r²SCAN predicts that LaFe2C2 (I4/mmm) has a lattice constant a of 3.440 Å, a lattice constant c of 10.41 Å, a density of 7.403 g/cm³, a mean distance to the nearest neighbour of 2.135 Å, a shortest distance from C to its first shell of neighbours of 1.919 Å and a longest distance from C to its first shell of neighbours of 1.919 Å. PBEsol gives Ga (Cmcm) a lattice constant a of 2.750 Å, a lattice constant c of 3.326 Å, a density of 6.369 g/cm³, a mean distance to the nearest neighbour of 2.699 Å, a shortest distance from Ga to its first shell of neighbours of 2.699 Å and a longest distance from Ga to its first shell of neighbours of 2.842 Å. Experimentally, it has a = 2.9, b = 8.13, c = 3.17 Å (257 K, diffraction, on the paper's own axes). Experimentally, Ga (Cmce) has a density of 5.9 g/cm³ (298 K, rounded value). r²SCAN gives α-Zn2V2O7 a lattice constant a of 7.470 Å, a lattice constant b of 8.262 Å, a lattice constant c of 10.10 Å, a density of 3.950 g/cm³, a mean distance to the nearest neighbour of 1.741 Å and a β of the conventional cell of 111.6 °. When it is measured, a = 7.428, b = 8.329, c = 10.089 Å (alpha, monoclinic, 300 K, powder XRD, on the paper's own axes). r²SCAN predicts that Mg2Au2Al (C2/m) has a lattice constant a of 8.962 Å, a density of 8.324 g/cm³, a mean distance to the nearest neighbour of 2.673 Å and a mean distance from Au to its 10 nearest neighbours of 2.812 Å.